Calculated properties

Bi2O3 (space group No. 43) / PET-MAD-S 1.6+D3(BJ) (machine-learned potential) / volume: 16.6 Å³ per atom [experiment: Bi2O3 (P-421c): volume 16.91 Å³/atom (diffraction)]
CuAl3 (space group R-3m) / PBE / density of states within about 0.2 eV of the Fermi level: 0.412 states/eV per atom
Zr4Co7Ge6 (space group No. 229) / PBE+rVV10L / density of states within about 0.4 eV of the Fermi level: 0.545 states/eV per atom
LaInO3 (space group No. 167), +2% strain applied along the [0001] axis / MACE-MPA-0 (machine-learned potential) / volume: 14.6 Å³ per atom [experiment: unstrained LaInO3 (Pnma): volume 13.97 Å³/atom (295 K, diffraction)]
GeSi7C7Sn (space group No. 156), -0.5% strain applied along the [0001] axis / MACE-MPA-0 (machine-learned potential) / volume: 12.2 Å³ per atom
SiO2 (space group No. 15), -2.25% (001) biaxial strain / PBE / energy relative to the unstrained cell: 3.900 meV/atom / mean in-plane stress, positive in tension: -1.618 GPa
Li2PNO2 (space group No. 36), +3% (010) biaxial strain / SevenNet-0 (machine-learned potential) / volume: 10.3 Å³ per atom
cubic perovskite SrNbO3, -2.25% (110) biaxial strain / SevenNet-l3i5 (machine-learned potential) / volume: 13.4 Å³ per atom [experiment: unstrained SrNbO3 (Pnma): volume 13.07 Å³/atom (diffraction)]
ZrVSe2Te2, ultrathin sheet / LDA / formation energy: -0.70 eV per atom
Ca2RuSnO6 (space group No. 123) / SCAN (remark: doubtful: a missing or small moment may come from starting with too little spin, or none) / net magnetic moment: 0.00 μB per atom
AlGa2P3 (space group Imm2), at 8 GPa / PBE0@PBE / theoretical smallest direct gap: 3.180 eV
BiSb (space group No. 221) / PBE / volume: 29.5 Å³ per atom
In3AlGa2N6 (space group No. 157) / r2SCAN / formation energy: -0.44 eV per atom
CdHg2Zn5Se8 (space group No. 6) / PET-OMat-S (machine-learned potential) / bulk modulus: 50 GPa
C36 TaCo2 / PBEsol / net magnetic moment: 0.13 μB per atom
SiGe3O8 (space group No. 71) / PBEsol / volume: 9.0 Å³ per atom
NaAu2 (space group No. 227), -1.5% equibiaxial strain in (001), other strain components zero / PBEsol / theoretical band gap: 0.00 eV
MnFe2 (space group C2/m), +1.5% biaxial strain in the (001) plane / MEAM (force field) / energy relative to the unstrained cell: 2.344 meV/atom / mean in-plane stress, positive in tension: 1.901 GPa
HfTi3O8 (space group No. 8), +2% (100) biaxial strain / PBE0 / theoretical smallest direct gap: 4.704 eV
CdHgI4 (space group P-4m2), -0.75% biaxial strain in the (001) plane / PBE+D3(BJ) / energy relative to the unstrained cell: 0.323 meV/atom / mean in-plane stress, positive in tension: -0.154 GPa
SbNbO4 (space group No. 65) / LDA / mean electron effective mass: 0.21 electron masses
Nb3Sb (space group No. 223), -1% strain applied along the [110] axis / RPBE (remark: doubtful) / density of states within about 0.2 eV of the Fermi level: 0.472 states/eV per atom
B2 NbRu (space group No. 221) / rSCAN / density of states within about 0.2 eV of the Fermi level: 1.508 states/eV per atom / mean Fermi velocity: 3.337 10⁵ m/s
GaScNAs (space group No. 156) / PBEsol / density: 4.731 g/cm³ / mean distance to the nearest neighbour: 2.114 Å / lattice constant a: 3.751 Å / lattice constant c: 5.865 Å / mean distance from the Sc site to its 3 nearest neighbours: 2.173 Å
WO3 (space group No. 221), -0.8% (111) biaxial strain / HSE06@PBE / theoretical smallest direct gap: 3.185 eV [experiment: unstrained WO3 (P21/c): smallest direct gap 3.5 eV (direct optical gap, photoelectrochemical)]
PtSnSe (space group No. 198) / PBE / formation energy: -0.56 eV per atom
Al2PAs (space group No. 156), +2% (0001) biaxial strain / GFN1-xTB (tight binding) / volume: 22.1 Å³ per atom
Y2GeTiO6 (space group No. 155) / PW91 / hole mass (harmonic mean over directions): 2.795 m_e
TiZr2HfSi4 (space group No. 25) / vdW-DF-cx (remark: doubtful: it includes the strain energy of another functional's geometry) / formation energy: -0.57 eV per atom
La2CdSi (space group Amm2) / RPBE / formation energy: -0.46 eV per atom
Na2KSe3 (space group Amm2) / SevenNet-l3i5 (machine-learned potential) / bulk modulus: 21 GPa
Ru2PtAgAl (space group No. 107), +1.5% strain applied along the [110] axis / PBEsol / lattice constant a: 2.889 Å / lattice constant c: 17.23 Å / density: 12.29 g/cm³ / mean distance to the nearest neighbour: 2.602 Å / shortest distance from Pt to its first shell of neighbours: 2.690 Å / longest distance from Pt to its first shell of neighbours: 2.889 Å